- tetragonal YSbO2F2 (P-4m2): DFT-HSE06 (remark: doubtful: it includes the strain energy of another functional's geometry) enthalpy of formation -2.75 eV/atom
- orthorhombic ZnYGaSn (Pmmm): DFT-PBEsol atomic volume 20.2 Å3/atom
- tetragonal AlInN2 (P-4m2): RPA@r2SCAN energy relative to the composition-weighted average of AlN and InN in their F-43m forms 59.98 meV atom⁻¹
- rhombohedral Hf2OSe (R3m): MACE-MPA-0 (machine-learned potential) elastic stiffness constant C44 53.59 GPa, Poisson's ratio (Hill) 0.359, isotropic aggregate V_P 4.352 km s⁻¹, transverse wave speed c_T in a polycrystalline solid 2.040 km s⁻¹, Θ_D (elastic) 274.9 K
- cubic Mo6GaSb (Pm-3): DFT-HSE06 (remark: doubtful: it includes the strain energy of another functional's geometry) enthalpy of formation -0.05 eV/atom
- rhombohedral Hg5Se2Te3 (R3m), uniaxial [1-100] strain of +0.75%: DFT-r2SCAN strain-induced change in total energy 0.171 meV atom⁻¹, stress along the uniaxial loading direction (positive for tension) 0.250 GPa
- tetragonal HgZn4S5 (I-4), (001) biaxial strain, ε_∥ = +1.6%, ε_⊥ = 0: SevenNet-0 (machine-learned potential) strain-induced change in total energy 4.615 meV atom⁻¹, average in-plane stress (tensile positive) 2.074 GPa
- orthorhombic KLaTi2O6 (Imm2): TPSS (remark: doubtful: it includes the strain energy of another functional's geometry) enthalpy of formation -3.07 eV/atom
- tetragonal GaAl3N4 (I-42m): DFT-PBEsol (remark: without LO-TO splitting) highest optical phonon frequency at Γ 711 cm-1
- trigonal ZrTa3Al2C2 (P3m1): PET-OMAD-S (machine-learned potential) (remark: without LO-TO splitting) highest optical phonon frequency at Γ 672 cm-1
- orthorhombic Ti3Mo5 (Amm2): DFT-PBEsol DOS near E_F (about ±0.2 eV) 1.110 states/eV per atom, shear modulus (VRH average) 55.54 GPa, polycrystalline Young's modulus (Hill) 152.8 GPa, Poisson's ratio (Hill) 0.376, isotropic aggregate V_P 5.758 km s⁻¹, transverse wave speed c_T in a polycrystalline solid 2.571 km s⁻¹
- SrPtZn (P-6m2): vdW-DF-C09 (remark: doubtful) mean Fermi speed 6.627 10⁵ m/s
- tetragonal KNa2PO4 (I-42m), lattice parameters set to KNa2AsO4 values: DD-RSH-CAM computed band gap 8.68 eV
- cubic Pd3In (Pm-3m): HSEsol DOS near E_F (about ±0.2 eV) 0.515 states/eV per atom, mean Fermi speed 5.077 10⁵ m/s
- tetragonal HfPt2Cu (I4/mmm): SevenNet-0 (machine-learned potential) atomic volume 15.9 Å3/atom
- Sr2AuGe (Amm2): DFT-r2SCAN DOS near E_F (about ±0.2 eV) 0.575 states/eV per atom, mean Fermi speed 3.473 10⁵ m/s, free-carrier plasma energy averaged over all directions 2.813 eV, (ρλ)_avg over directions 27.36 10⁻¹⁶ Ω m²
- trigonal K4Se3S (P3m1): DFT-PBEsol effective mass of electrons 0.48 m₀
- orthorhombic Ca3SiO (Imma), -3.6% [010] uniaxial strain, lateral dimensions fixed: ωB97X computed band gap 3.76 eV; vs measured: unstrained Ca3SiO (Imma): band gap 0.87 eV (powder, diffuse reflectance)
- rhombohedral nickel stannate (R3c): rigid-ion Morse (force field) (remark: not the ground state) elastic stiffness constant C44 105.2 GPa, Poisson's ratio (Hill) 0.273, isotropic aggregate V_P 6.888 km s⁻¹, transverse wave speed c_T in a polycrystalline solid 3.852 km s⁻¹, Θ_D (elastic) 572.8 K
- Sr2Ca4TeSe2S3 (C2): DFT-r2SCAN mean Se–neighbor distance (6 nearest neighbors) 3.015 angstrom, mean S–neighbor distance (6 nearest neighbors) 2.968 angstrom
- Kr (P63/mmc), at 3 GPa: HSE06+D3 computed direct band gap 8.938 eV; vs measured: Kr (solid, Fm-3m) at ambient pressure: band gap 11.61 eV
- K2AlTlI6 (R3): DFT-PBEsol (remark: without LO-TO splitting) highest optical phonon frequency at Γ 224 cm-1
- AuGeAs2 (C2/m), at 20 GPa: r2SCAN-L DOS near E_F (about ±0.2 eV) 0.322 states/eV per atom
- orthorhombic CsH2I (Pmmn): SevenNet-0+D3(BJ) (machine-learned potential) (remark: doubtful: it relaxed to a cell whose proportions differ from the given one's by over 8%; without LO-TO splitting) highest optical phonon frequency at Γ 4157 cm-1
- PtAu3 (P4/mmm), on the lattice of NiAu3: MACE-MPA-0 (machine-learned potential) lowest optical phonon frequency at Γ (imaginary shown as negative) 80.54 cm-1
- Pb4CdSTe4 (R-3m), -0.8% biaxial strain in the (0001) plane: DFT-PBEsol lowest optical phonon frequency at Γ (imaginary shown as negative) 32.37 cm-1
- Sc6In3PN2 (C2/m): HISS atomic volume 18.5 Å3/atom
- tetragonal Cs2Sr2SbAs (P4mm): mTASK effective mass of electrons 0.81 m₀
- Na3AuS2 (R-3c): WC enthalpy of formation -0.92 eV/atom
- AlB2-type zirconium diboride, strained +4.5% in shear between [11-20] and [1-100]: HSE12+SOC computed band gap 0.00 eV
- ScAlN2 (I41/amd), at 8 GPa: DFT-PBEsol computed band gap 0.78 eV
- cubic magnesium peroxide, (001) biaxial strain, ε = -4.5%: DFT-PBEsol atomic volume 8.9 Å3/atom